Simulation summary

Compound; Space group; System; Functional; Remark; Result; observed
hexagonal CsCoF3; P6_3/mmc; (11-20) surface, 6.2 Å film; GGA-PBEsol; -; specific surface energy 0.25 J/m2; -
MgAuZn2; I-4m2; (100) surface, 12.2 Å film; HSEsol+SOC; -; theoretical Eg 0.00 eV; -
orthorhombic SrCa3AgPd3; Pmm2; -; GGA-PBEsol; -; ΔEf -0.50 eV atom⁻¹; -
EuFe2Si2; I4/mmm; (101) surface, 10.9 Å film; HSE; doubtful; work function 4.61 eV; -
orthorhombic KO; Cmce; (110) surface, 4.8 Å film; r²SCAN; -; specific surface energy 0.39 J/m2; -
monoclinic Ni7RhPd2; C2; -; HSEsol; -; net magnetic moment μ 0.80 μ_B/atom; -
rhombohedral Y3Mn3S8; R-3m; neutral yttrium vacancy (V_Y), 28-atom cell, from the pure elements; SevenNet-l3i5 (machine-learned potential); not the ground state; defect formation enthalpy ΔHf 7.65 eV; -
orthorhombic Ir5Rh4; Immm; (010) surface, 8.1 Å film; HSE; doubtful: it includes the strain energy of another functional's geometry; specific surface energy 3.12 J/m2; -
orthorhombic OsTe2; Pnnm; -; r²SCAN; -; ΔEf -0.15 eV atom⁻¹; -
GaInAs2; Pmc21; (110) surface, 10.7 Å film; LDA; doubtful: it includes the strain energy of another functional's geometry; specific surface energy 0.58 J/m2; -
cubic MnNi2Zn; Fm-3m; (110) surface, 8.0 Å film; GGA-PBEsol; -; specific surface energy 1.98 J/m2; -
monoclinic Cu2Al2STe3; C2; -; GGA-PBEsol; -; mean atomic volume 24.4 A^3/atom; -
triclinic Cu2WO4; P-1; calcium substitutional on copper (Ca_Cu) (site 1 of 5), 1 in 8; HSE; doubtful: the result may have an error that comes from the set-up or the analysis; largest local magnetic moment (spin contribution) 0.374 Bohr magnetons; -
NiAs-type SnCu; P63/mmc; Pd substituting for Sn, 1 in 16; GGA-PBEsol; -; electronic density of states near the Fermi level (within about 0.4 eV) 0.349 states/eV per atom; -
tetragonal SrScPt2In; I-4m2; cadmium substitutional on indium (Cd_In), 1 in 5; BLYP; doubtful: it includes the strain energy of another functional's geometry; substitution energy E_sub 0.08 eV; -
rhombohedral Sc4RhInGa2; R-3m; (10-10) surface, 4.1 Å film; r²SCAN; -; "mean nearest-neighbour distance 2.717 Å; vertical distance between the film's topmost and bottommost nuclei 3.523 Å; shortest nearest-neighbor distance 2.381 Å"; -
rhombohedral Ba2BiNbO6; R-3; neutral barium vacancy (V_Ba), 30-atom cell; HSE; -; "theoretical largest gap near EF 1.767 eV; theoretical energy gap between occupied and unoccupied states 1.767 eV"; Ba2BiNbO6 (double perovskite, R-3): band gap = 2.8 eV (film, 300 K, UV-vis-NIR absorption)
monoclinic InGa5Te3Se3; Cm; -; HSE06+D3; -; average layer-to-layer distance 7.451 Å; -
Th3P4-type Pa3As4; -; bismuth substitutional on arsenic (Bi_As), 1 in 16; rMS-RPBEl; -; electronic density of states near the Fermi level (within about 0.4 eV) 1.598 states/eV per atom; -
rhombohedral NaAg3ZrSe3S; R3m; -; GAM; -; "direction-averaged optical dielectric constant 4.907; n_avg (long-wavelength limit, mean over directions) 2.215"; -
orthorhombic AlGaSbAs; Cmmm; -; GGA-PBEsol; -; "highest Γ-point phonon frequency of the simulation cell 360.4 cm⁻¹; enthalpy of mixing ΔH_mix from the Cmmm end members Al2SbAs and Ga2SbAs 7.676 meV per atom"; -
Ti3Se4; P63/m; Zr substituting for Ti, 1 in 12; HSE; doubtful: the average over energy may be far from the value at the Fermi level itself, and can even change the other way; electronic density of states near the Fermi level (within about 0.4 eV) 0.359 states/eV per atom; -
cubic MgPtAs; F-43m; -; GGA-PBEsol; -; lowest zone-centre optic mode frequency (negative when imaginary) 119.2 cm⁻¹; -
orthorhombic SrAg2SiTe4; I222; antimony substitutional on silicon (Sb_Si), 1 in 4; r2SCAN+D4; -; substitution energy E_sub 1.15 eV; -